According to r²SCAN+D3, bismuth telluride chloride (BiTeCl) (P6₃mc) has an atomic volume of 33.1 Å^3/atom. According to r2SCAN meta-GGA, HoAgSe₂ (R3m) has a D_calc of 6.79 g/cm³ and a ΔE vs. competing phases of 28 meV per atom. In experiments on HoAgSe2 (tetragonal, AgYbS2 type, I41md), the density is 7.42 g/cm³ (X-ray). According to r2SCAN meta-GGA, Cs₃LaCl₆ (Fm3̄m) has a net spin moment of 0.00 μB per atom. According to DFT (PBE), B₃O₃N (P6₃/m) has an E_f of -1.82 eV per atom. At the r2SCAN meta-GGA level, NaB2CN (Pmmn) shows a net spin moment of 0.00 μB per atom. At the r2SCAN meta-GGA level, GdBeSi (P6̄m2) shows an incompressibility of 93 GPa. According to r2SCAN meta-GGA, RbMn₃Co₂In₆ (P6/mmm) has a largest site-resolved magnetic moment of 3.86 Bohr magnetons, a magnetization of 0.00 T, an unsigned degree of spin polarisation at EF of 0.0 % and an energy by which FM order is favored over the best competing order of -29 meV per magnetic atom. According to r²SCAN+rVV10, Sc2CF2 (R-3m) has an atomic volume of 13.0 Å^3/atom. At the r2SCAN meta-GGA level, TaMnNi2 (I-4m2) shows a net spin moment of 0.85 μB per atom. According to r²SCAN+rVV10, LiMnGaAs₂ (Pmmn) has an atomic volume of 20.1 Å^3/atom. According to r²SCAN+U, Mn₇Al₂O₁₀ (C2) has a D_calc of 4.00 g/cm³ and a ΔE vs. competing phases of 56 meV per atom. At the r2SCAN meta-GGA level, D03 trimanganese silicide shows a D_calc of 7.12 g/cm³, a cohesive energy (E_coh) of 3.79 eV per atom and a DOS at the Fermi level of 0.52 per eV per atom. Experiment gives it a density of 6.71 g/cm³ (low temperature form, pycnometry). At the DFT (PBE) level, germania (GeO₂) (P3̄m1) shows an E_f of -1.49 eV per atom. In experiments on GeO2 (phase not stated), the formation enthalpy is -128.6 kcal/mol (298 K). According to r2SCAN meta-GGA, stannite Cu₂CoSiS₄ has an atomic volume of 17.6 Å^3/atom. When it is measured, the volume is 17.87 Å³/atom (diffraction). According to r2SCAN meta-GGA, RbMgAs (P-6m2) has a net spin moment of 0.00 μB per atom. At the r2SCAN meta-GGA level, Cs₃TlMo₂O₈ (P3̄m1) shows a net spin moment of 0.00 μB per atom. According to r2SCAN meta-GGA, La2Ti2Ge2O11 (Cm) has an atomic volume of 11.6 Å^3/atom. According to HSE06 hybrid DFT, SrAlBO₄ (Cc) has a calculated E_gap of 6.15 eV. At the r2SCAN meta-GGA level, ScFe₂Si₂ (Pbcm) shows an incompressibility of 147 GPa. At the r2SCAN meta-GGA level, Cu₃FePdO₈ (C2) shows a largest site-resolved magnetic moment of 2.20 Bohr magnetons, a magnetization of 0.00 T and an energy by which FM order is favored over the best competing order of -34 meV per magnetic atom. At the r²SCAN+rVV10 level, NiZrI6 (R3) shows an exfoliation energy of 13.5 meV/Å^2 and an exfoliation energy per unit area without the van der Waals term of 2.5 meV/Å^2. At the PBEsol+U+V (U and V by linear response) level, MgFeO₃ (R3) (element: Fe) shows a PBEsol+U+V band gap of 0.69 eV. At the optB86b-vdW level, alpha-lead tetrafluorostannate shows a D_calc of 6.88 g/cm³ and a ΔE vs. competing phases of 2 meV per atom. As measured, it has a density of 6.57 g/cm³ (tetragonal, X-ray density). At the r2SCAN meta-GGA level, NaSmO₂ (I4₁/amd) shows an atomic volume of 14.7 Å^3/atom. According to r²SCAN+rVV10, KAg₂AcTe₄ (I4mm) has an E_f of -0.89 eV per atom. According to DFT (PBE), CsCl-type ThBi has an atomic volume of 30.7 Å^3/atom. According to r²SCAN+rVV10, cadmium telluride (CdTe) (P4₂/mnm) has an atomic volume of 36.4 Å^3/atom. Measurements on CdTe (F-43m) find a volume of 34.01 Å³/atom (diffraction). According to r²SCAN+U, NaV₂F₆ (Pmn2₁) has a D_calc of 3.46 g/cm³ and a ΔE vs. competing phases of 16 meV per atom. At the r2SCAN meta-GGA level, LuOs₂Ge₂ (I4/mmm) shows an E_f of -0.36 eV per atom. At the DFT (PBE) level, Cs₂BaEuBr₆ (P2₁/c) shows an atomic volume of 44.2 Å^3/atom. According to r2SCAN meta-GGA, ZrPtSb (Pnma) has a shear modulus G of 29 GPa and a Young's modulus E of 83 GPa. According to HSE06 hybrid DFT, lutetium oxychloride (LuOCl) (P4/nmm) has a calculated E_gap of 6.52 eV.